Computed values

| compound | symmetry | case | theory | result | observed |
|---|---|---|---|---|---|
| Sr$_{8}$Fe$_{2}$P$_{2}$S$_{7}$ | C2/m | - | r2SCAN+rVV10 | magnetization M 0.00 μB/atom | - |
| NSF | P1 | - | r2SCAN+D4 | formation energy per atom -0.51 eV/atom | - |
| Na3Mn2O5 | P-1 | - | r2SCAN+U | maximum atomic magnetic moment μ$_{max}$ 3.29 Bohr magnetons; magnetization 0.00 T; energy by which FM order is favored over the best competing order -6 meV per magnetic atom | - |
| lithium hexafluorotantalate | R-3 | - | r2SCAN0 | formation energy per atom -3.58 eV/atom | - |
| BiAsPoS2 | P21/c | - | r2SCAN meta-GGA | ρ 6.28 g/cm^3; E$_{compound}$ − E$_{competing}$ phases 74 meV/atom; atomisation energy per atom 2.83 eV/atom | - |
| Sr$_{3}$AsF$_{3}$ | Pm-3m | - | r2SCAN+rVV10 | magnetization M 0.00 μB/atom | - |
| Rb$_{2}$MgSiS$_{4}$ | F222 | - | r2SCAN+rVV10 | calculated VBM–CBM gap 3.66 eV | - |
| K$_{3}$MoAsF$_{5}$ | C2/m | - | r2SCAN+U | magnetization M 0.00 μB/atom | - |
| TlNi2S2 | I4/mmm | - | DFT (PBE) | ρ 6.86 g/cm^3; E$_{compound}$ − E$_{competing}$ phases 41 meV/atom; atomisation energy per atom 3.86 eV/atom; electronic density of states at the Fermi level N(E$_{F}$) 0.94 per eV per atom | - |
| uranium oxide U$_{5}$O$_{13}$ | Pbam | - | r2SCAN+U | formation energy per atom -3.42 eV/atom | - |
| YbIBr | I4/m | - | r2SCAN+rVV10 | formation energy per atom -1.93 eV/atom | - |
| Co3Ir | P63/mmc | - | r2SCAN meta-GGA | volume per atom 11.8 Å^3/atom | - |
| SrGeP$_{2}$ | Pna2$_{1}$ | - | r2SCAN+rVV10 | magnetization M 0.00 μB/atom | - |
| Th$_{7}$Ru$_{3}$ intermetallic | P6$_{3}$mc | - | r2SCAN meta-GGA | magnetization M 0.00 μB/atom | - |
| hexagonal RbNiF3 | P63/mmc | - | r2SCAN+U | volume per atom 14.1 Å^3/atom | volume 14.09 Å³/atom (diffraction) |
| hafnium chromium silicide HfCrSi | Pnma | - | r2SCAN meta-GGA | formation energy per atom -0.60 eV/atom | - |
| NiMn2Cr2Se6 | R3 | - | r2SCAN meta-GGA | ρ 5.87 g/cm^3; E$_{compound}$ − E$_{competing}$ phases 56 meV/atom; atomisation energy per atom 3.77 eV/atom | - |
| cesium indium tin telluride CsInSn$_{2}$Te$_{6}$ | P1 | - | r2SCAN meta-GGA | volume per atom 41.3 Å^3/atom | - |
| thallium copper manganese telluride TlCuMnTe$_{2}$ | Cc | - | r2SCAN meta-GGA | ρ 6.85 g/cm^3; E$_{compound}$ − E$_{competing}$ phases 21 meV/atom; atomisation energy per atom 3.10 eV/atom | - |
| potassium vanadium hydride KVH$_{3}$ | P6$_{3}$/mmc | - | r2SCAN meta-GGA | volume per atom 14.6 Å^3/atom | - |
| LiMnSb | F-43m | - | r2SCAN+rVV10 | calculated VBM–CBM gap 0.93 eV | - |
| CuMnSeI | P4/nmm | element: Mn | PBEsol+U+V (U and V by linear response) | largest atomic magnetic moment from PBEsol+U+V 4.30 Bohr magnetons | - |
| HfBrCl | C2/m | - | r2SCAN+rVV10 | volume per atom 23.3 Å^3/atom | - |
| strontium nickel nitride SrNiN | Pnma | - | r2SCAN+rVV10 | ρ 5.04 g/cm^3; E$_{compound}$ − E$_{competing}$ phases 45 meV/atom; atomisation energy per atom 4.51 eV/atom | - |
| CrWO$_{3}$F$_{3}$ | P1 | - | r2SCAN+U | maximum atomic magnetic moment μ$_{max}$ 2.34 Bohr magnetons; magnetization 0.00 T; energy by which FM order is favored over the best competing order -9 meV per magnetic atom | - |
| LiSc$_{3}$Al$_{2}$ intermetallic | P-3m1 | - | r2SCAN meta-GGA | volume per atom 19.8 Å^3/atom | - |
| TlCdI3 | Pnma | - | DFT (PBE) | calculated minimum vertical gap between the valence and conduction bands 2.29 eV | - |
| Hf$_{4}$Ni$_{5}$Sn$_{4}$ intermetallic | R3m | - | DFT (PBEsol) | calculated VBM–CBM gap 0.00 eV | - |
| aluminum tin selenide Al$_{2}$SnSe$_{4}$ | Cccm | - | r2SCAN+rVV10 | magnetization M 0.00 μB/atom | - |
| cesium sodium antimonide CsNa$_{2}$Sb | Fm-3m | - | HSE06 hybrid DFT | calculated minimum vertical gap between the valence and conduction bands 1.47 eV | - |
| lead europium telluride PbEuTe$_{2}$ | P4/mmm | - | r2SCAN+U, with Eu²⁺ and U = 5 eV | position of the lowest unoccupied 4f level (r2SCAN+U) 9.4 eV; r2SCAN+U energy of the highest occupied 4f state -0.7 eV | - |
| copper zinc gallium telluride CuZn$_{2}$GaTe$_{4}$ | I-42m | - | HSE06 hybrid DFT | volume per atom 28.4 Å^3/atom | - |